Calculations on a neutral vacancy on the Ta sublattice in M-type lutetium orthotantalate (calculated in a cell of 24 atoms) with PBEsol yield a calculated largest spacing between adjacent energy levels near the Fermi level of 3.173 eV and a calculated ε(lowest unoccupied) − ε(highest occupied) of 0.093 eV. With B3LYP, we obtain for K4Ta2Sb2O11N (Amm2) (near pair) (remark: doubtful) a calculated largest spacing between adjacent energy levels near the Fermi level of 1.649 eV. With LDA, we obtain for a neutral vacancy on the Te sublattice (next to 6 Ge) in YGe2SbTe5 (P3m1) (calculated in a cell of 36 atoms) (remark: doubtful) a calculated largest spacing between adjacent energy levels near the Fermi level of 0.439 eV. Calculations on Te at the As position in cubic boron monoarsenide (F-43m) (dopant: Te, 12.5%) with GFN1-xTB (tight binding) yield a calculated largest spacing between adjacent energy levels near the Fermi level of 1.499 eV and a calculated ε(lowest unoccupied) − ε(highest occupied) of 0.000 eV. Experiment gives undoped BAs (cubic (zinc blende), F-43m) a band gap of 1.82 eV (single crystal, 300 K, UV-visible absorption). With HSE06, we obtain for C at the N position (next to 3 Ge and 1 Sn) in SnGe2N4 (Imma) (1/16 substitution) a calculated largest spacing between adjacent energy levels near the Fermi level of 0.767 eV, a total spin moment per cell of 1 Bohr magnetons and a maximum local spin moment of 0.308 Bohr magnetons. With PBE, we obtain for FeTeSe (Pmn2_1) a calculated largest spacing between adjacent energy levels near the Fermi level of 0.224 eV and a calculated ε(lowest unoccupied) − ε(highest occupied) of 0.224 eV. Calculations on a neutral Sn antisite on the Mg site (site 1 of 3) in ordered MgSn0.25Si0.75N2 (C2) (calculated in a cell of 32 atoms) with PBE+D3(BJ) yield a calculated largest spacing between adjacent energy levels near the Fermi level of 1.704 eV and a calculated ε(lowest unoccupied) − ε(highest occupied) of 0.963 eV. With r²SCAN+D4, we obtain for a neutral Ba vacancy in BaMg2Bi2 (P-3m1) (under +1.5% of biaxial strain in the (0001) plane, 30-atom cell) a calculated largest spacing between adjacent energy levels near the Fermi level of 0.937 eV and a calculated ε(lowest unoccupied) − ε(highest occupied) of 0.000 eV. With r2SCAN, we obtain for a neutral Mg vacancy in Sc2MgO4 (Fd-3m) (28-atom cell) a calculated largest spacing between adjacent energy levels near the Fermi level of 3.799 eV and a calculated ε(lowest unoccupied) − ε(highest occupied) of 0.301 eV. With HSE06@PBE, we obtain for a neutral vacancy on the O sublattice (site 3 of 5) in coesite (silicon(IV) oxide) (C2/c) (calculated in a cell of 24 atoms) a calculated largest spacing between adjacent energy levels near the Fermi level of 5.714 eV and a calculated ε(lowest unoccupied) − ε(highest occupied) of 5.714 eV. Measurements on undoped SiO2 (quartz, P3121) find a band gap of 9.0 eV (approximate). With PBE, we obtain for a neutral vacancy on the C sublattice (next to 3 Si) in ordered Sn0.2Si0.8C (Imm2) (calculated in a cell of 30 atoms) a calculated largest spacing between adjacent energy levels near the Fermi level of 0.206 eV and a calculated ε(lowest unoccupied) − ε(highest occupied) of 0.177 eV. Calculations on a neutral O vacancy (site 3 of 4) in Y2TaNbO8 (C2) (24-atom cell) with HSE06@PBE yield a calculated largest spacing between adjacent energy levels near the Fermi level of 3.507 eV and a calculated ε(lowest unoccupied) − ε(highest occupied) of 1.936 eV. With r²SCANh, we obtain for BeCd3Zn2S6 (P3m1) a calculated largest spacing between adjacent energy levels near the Fermi level of 2.558 eV and a calculated ε(lowest unoccupied) − ε(highest occupied) of 2.558 eV. With mBJ, we obtain for beta-GaAlO3 (C2/m) a calculated largest spacing between adjacent energy levels near the Fermi level of 5.156 eV and a calculated ε(lowest unoccupied) − ε(highest occupied) of 5.156 eV. Measurements on GaAlO3 (alloy, R-3c) find a band gap of 6.45 eV (film, XPS energy-loss onset). With PBE, we obtain for N at the O position in ordered Mg0.5Zn0.5O (R-3m) (1/14 substitution) a calculated largest spacing between adjacent energy levels near the Fermi level of 1.928 eV and a calculated ε(lowest unoccupied) − ε(highest occupied) of 0.000 eV. When Mg0.5Zn0.5O (alloy) is measured, the band gap is 4.5 eV (film). With r2SCAN, we obtain for Al substituting for Sc (site 2 of 4) in Y3Sc4N7 (R3m) (1 in 12) a calculated largest spacing between adjacent energy levels near the Fermi level of 0.405 eV and a calculated ε(lowest unoccupied) − ε(highest occupied) of 0.405 eV.